Computed values

Fe$_{2}$VS$_{3}$ [C2/c, No. 15]; DFT-r2SCAN; average volume per atom: 15 Å3/atom
LaB$_{3}$C$_{3}$ [Pm$\bar{3}$n, No. 223]; DFT-r2SCAN; average volume per atom: 8 Å3/atom
OH$_{2}$I$_{2}$Cl [C2/m, No. 12], spin polarisation off; r2SCAN+D4; average volume per atom: 26 Å3/atom
Ti₂PbN [P6₃/mmc]; DFT-r2SCAN; average volume per atom: 15 Å3/atom
LiCu$_{2}$S$_{2}$ [P3m1, No. 156]; DFT-r2SCAN; average volume per atom: 15 Å3/atom
Ba4PbBi2 [I-42d]; DFT-r2SCAN; average volume per atom: 44 Å3/atom
LiScPtCd [F$\bar{4}$3m, No. 216]; DFT-r2SCAN; average volume per atom: 17 Å3/atom
FeAuO2 [R-3m]; DFT-r2SCAN; average volume per atom: 12 Å3/atom
Sr$_{3}$Rh(CN)$_{3}$ [P6$_{3}$/m, No. 176]; DFT-r2SCAN; average volume per atom: 19 Å3/atom
Ca$_{2}$NH [Fd$\bar{3}$m, No. 227]; DFT-PBE; average volume per atom: 16 Å3/atom; vs experiment: volume 16.28 Å³/atom (293 K, diffraction)
HfO$_{2}$ [I4/m, No. 87]; DFT-r2SCAN; average volume per atom: 16 Å3/atom; vs experiment: HfO2 (P21/c): volume 11.53 Å³/atom (diffraction)
LuPdSn [Pnma, No. 62]; DFT-r2SCAN; average volume per atom: 21 Å3/atom
ScZrP$_{2}$ [R$\bar{3}$m, No. 166]; DFT-r2SCAN; average volume per atom: 19 Å3/atom
Sr$_{2}$Lu$_{2}$S$_{5}$ [C2/m, No. 12]; r2SCAN+rVV10; average volume per atom: 25 Å3/atom
Mg$_{3}$Ni$_{4}$Bi$_{3}$ [P3m1, No. 156]; DFT-r2SCAN; average volume per atom: 18 Å3/atom
Mn$_{4}$As$_{2}$Te [I$\bar{4}$m2, No. 119]; r2SCAN+rVV10; average volume per atom: 23 Å3/atom